First-principles data

| Compound | Space group | Theory | Remark | Total magnetic moment per atom [μB per atom] | experimental value |
|---|---|---|---|---|---|
| Sn<sub>2</sub>TiGeO<sub>6</sub> | #160 | DFT-r2SCAN | - | 0.00 | - |
| Ga3AlO6 | R-3 | DFT-r2SCAN | - | 0.00 | - |
| Ga<sub>2</sub>BeGeN<sub>4</sub> | #82 | DFT-r2SCAN | - | 0.00 | - |
| Ir<sub>3</sub>Os<sub>3</sub>SrBa<sub>2</sub>B<sub>6</sub> | #119 | DFT-r2SCAN | - | 0.00 | - |
| orthorhombic TiY<sub>2</sub>O<sub>5</sub> | #62 | r2SCAN+rVV10 | - | 0.00 | - |
| Gd3Au5O12 | P-1 | DFT-r2SCAN | the magnetic order is undecided | 0.00 | - |
| Ga<sub>3</sub>In<sub>2</sub>O<sub>6</sub>N | #186 | DFT-r2SCAN | - | 0.00 | - |
| cubic Y2O3 | Ia-3 | DFT-r2SCAN | - | 0.00 | - |
| W2MoTc | Fm-3m | DFT-PBEsol | - | 0.00 | - |
| ReAl<sub>7</sub>La<sub>4</sub>Sr<sub>4</sub>O<sub>24</sub> | #215 | DFT-r2SCAN | - | 0.00 | - |
| ThSrAs<sub>2</sub> | #227 | r2SCAN+rVV10 | - | 0.00 | - |
| ThS2 | P-3m1 | HSE06+D3 | - | 0.00 | - |
| ScIrGa | Cmcm | DFT-r2SCAN | - | 0.00 | - |
| PbCuScTe3 | Cmcm | r2SCAN+rVV10 | - | 0.00 | - |
| copper selenite | #61 | r2SCAN+U | - | 0.00 | CuSeO3 (Pnma): saturation moment per atom 0.14 μB (powder, magnetometry) |
| Ta<sub>2</sub>CP | #194 | DFT-r2SCAN | - | 0.00 | - |